Calculated properties

1. α-Bi2O3: r2SCAN meta-GGA volume 16.7 A^3/atom; vs experiment: volume = 16.47 Å³/atom (diffraction)
2. Zr5Ge3 (space group P63/mcm): r²SCAN+rVV10 volume 19.7 A^3/atom
3. HoIr (space group No. 221): LAK volume 20.4 A^3/atom; vs experiment: volume = 19.36 Å³/atom (diffraction)
4. alpha-MgH2 (space group P42/mnm): r²SCAN+D3 volume 9.8 A^3/atom; vs experiment: volume = 10.27 Å³/atom (diffraction)
5. HgSb4S8 (space group C2/c): GGA-PBEsol volume 23.2 A^3/atom; vs experiment: volume = 24.23 Å³/atom (diffraction)
6. GdNi (space group Cmcm): AM05 volume 19.5 A^3/atom; vs experiment: volume = 20.62 Å³/atom (diffraction)
7. Th2S3 (space group No. 62): r²SCAN+D4 volume 23.2 A^3/atom; vs experiment: volume = 23.61 Å³/atom (diffraction)
8. rutile CrO2 (space group No. 136): r2SCAN meta-GGA volume 9.4 A^3/atom; vs experiment: volume = 9.50 Å³/atom (diffraction)